DFT results

Q: What does rev-vdW-DF2 give for ZrHf₃Se₈ (space group P-1, no. 2)?
A: The hole conductivity effective mass (directional harmonic mean) is 0.290 m_e.

Task: estimate the GGA-PBEsol result for TiSiO4 (space group Cmmm) (remark: doubtful).
Answer: static dielectric constant ε_0 105.0
In experiments on Ti0.5Si0.5O2 (alloy), the static permittivity is 23 (sol-gel film calcined at 600 C, 0.5 kHz to 13 MHz, approximate).

Q: What does LDA give for Mn3Ag2Cu5 (space group P4/mmm) (+1.6% biaxial strain in the (001) plane)?
A: The N(E) within ~0.2 eV of E_F is 0.666 states/eV per atom, the spin polarization P close to the Fermi level is -59.38 % and the max. atomic spin moment m_s is 3.191 μB.

Task: estimate the GGA-PBE result for MgZnSnSiO6 (space group R3) (remark: doubtful).
Answer: hole conductivity effective mass (directional harmonic mean) 3.613 m_e

Task: estimate the GGA-PBE result for Mo₂W (space group Fmmm, no. 69).
Answer: N(E) within ~0.2 eV of E_F 0.549 states/eV per atom and mean carrier speed at the Fermi energy 7.535 10⁵ m/s

Task: estimate the LAK result for L11 PtCu (space group R-3m).
Answer: atomic volume 14.3 A^3/atom

Q: What does r2SCAN0 give for AlScB₂N₄ (space group Pm, no. 6) (-1% [001] uniaxial strain)?
A: The computed energy gap is 4.37 eV.

Q: What does PBE+D3(BJ) give for AlBNP (space group P-6m2, no. 187) (sheared by +4.5% between the [1-100] and [11-20] axes)?
A: The lowest optical-branch frequency at the BZ center (negative for an imaginary mode) is 49.33 cm^-1.

Task: estimate the GGA-PBEsol result for GePbC (space group P3m1, no. 156).
Answer: formation energy per atom 0.89 eV per atom

Task: estimate the r²SCAN result for NbTaSi₄ (space group P2, no. 3) (sheared by +2.25% between the [001] and [100] axes).
Answer: computed energy gap 0.00 eV

Q: What does GGA-PBEsol give for InGaAlP3 (space group P3m1) (-1% biaxial strain in the (0001) plane)?
A: The cell parameter a is 3.913 angstrom, the cell parameter along the c axis is 9.778 angstrom, the density ρ is 3.900 g/cc, the mean NN distance is 2.381 angstrom, the minimum first-shell distance around Al is 2.350 angstrom and the first-shell Al bond distance (max.) is 2.383 angstrom.

Q: What does GW (G0W0 from PBE) give for WZ GaAs?
A: The computed energy gap is 0.98 eV.
When GaAs (phase not stated) is measured, the band gap is 1.4 eV (n+ layer, rounded value).

Task: estimate the rev-vdW-DF2 result for GaB₄N₃As₂ (space group Cm, no. 8).
Answer: computed energy gap 0.55 eV

Q: What does LDA give for BeCd4Zn3Te8 (space group Pm) (+2% biaxial strain in the (100) plane, other dimensions held) (remark: doubtful)?
A: The strain energy is 8.078 meV/atom.

Q: What does GGA-PBEsol give for NaCl-type NaI?
A: The cell parameter a is 6.404 angstrom, the density ρ is 3.792 g/cc and the mean NN distance is 3.202 angstrom.
In experiments on it, a = 6.462 Å (NaCl structure) and the density is 3.66 g/cm³.

Q: What does PBE0 give for CdZn4S5 (space group R3m)?
A: The computed energy gap is 3.41 eV.
In the lab, CdZn4S5 (alloy, F-43m) shows a band gap of 3.25 eV (film, 190 nm, optical absorption).

Task: estimate the MACE-MPA-0 (machine-learned potential) result for NiPt6Si (space group P4/mmm).
Answer: compression modulus 242 GPa

Q: What does GGA-PBEsol give for BiSnF (space group P-6m2, no. 187) (lattice parameters set to SnSbF values)?
A: The mean NN distance is 2.773 angstrom and the avg. NN distance at the Bi site (14 neighbors) is 3.156 angstrom.

Q: What does GGA-PBE give for cubic InAgCs₂Cl₆?
A: The lowest optical-branch frequency at the BZ center (negative for an imaginary mode) is 31.65 cm^-1.

Q: What does GGA-PBEsol give for GeSSe (space group C2, no. 5) (C2 configuration)?
A: The computed energy gap is 1.65 eV.

Q: What does LDA (VWN) give for Pd (space group Fm-3m)?
A: The N(E) within ~0.2 eV of E_F is 2.262 states/eV per atom and the mean carrier speed at the Fermi energy is 2.797 10⁵ m/s.

Q: What does r²SCAN give for NASICON-type Sn₂RbP₃O₁₂ (+0.8% [0001] uniaxial strain)?
A: The cell parameter a is 8.310 angstrom, the cell parameter along the c axis is 24.30 angstrom, the density ρ is 4.166 g/cc, the mean NN distance is 1.662 angstrom, the minimum first-shell distance around Sn is 2.027 angstrom and the first-shell Sn bond distance (max.) is 2.048 angstrom.
In the lab, unstrained Sn2RbP3O12 (NASICON type, R-3) shows a density of 4.187 g/cm³ (single crystal, 298 K, X-ray density, single-crystal X-ray diffraction). In the lab, unstrained Sn2RbP3O12 (R-3) shows a = 8.34, c = 24.007 Å (293 K, diffraction).

Task: estimate the GGA-PBEsol result for BiAg₂ (space group R-3m, no. 166).
Answer: atomic volume 21.5 A^3/atom

Task: estimate the LDA result for NiAs-type MnSe (space group P63/mmc) (+1% biaxial strain in the (0001) plane) (remark: without LO-TO splitting).
Answer: maximum zone-center phonon frequency (no LO-TO splitting) 196 cm^-1